Simulation summary

Measurements on NaAsS2 (P21/c) find a volume of 23.00 Å³/atom (diffraction).
Task: estimate the rev-vdW-DF2 result for NaAsS2 (Cc).
Answer: volume 23.1 Å³ per atom

Task: estimate the DFT (r2SCAN) result for CsHgScSe3 (Cmcm).
Answer: volume 30.0 Å³ per atom

Q: What does DFT (r2SCAN) give for MgLa2GeO6 (Fm-3m)?
A: The volume is 11.6 Å³ per atom.

Measurements on Cd2Nb2O7 (Fd-3m) find a volume of 12.67 Å³/atom (diffraction).
Q: What does DFT (r2SCAN) give for cubic pyrochlore cadmium niobate?
A: The volume is 12.7 Å³ per atom.

Task: estimate the DFT (r2SCAN) result for scandium thallium carbide (Sc3TlC) (Pm-3m).
Answer: volume 18.7 Å³ per atom

Q: What does r2SCAN+D4 give for BiI2Br (Pnma)?
A: The volume is 41.5 Å³ per atom.

Task: estimate the DFT (PBEsol) result for sodium lithium arsenide (Na2Li7As3) (I4/mmm).
Answer: volume 15.5 Å³ per atom

Q: What does DFT (r2SCAN) give for YGe (Pnma)?
A: The volume is 22.7 Å³ per atom.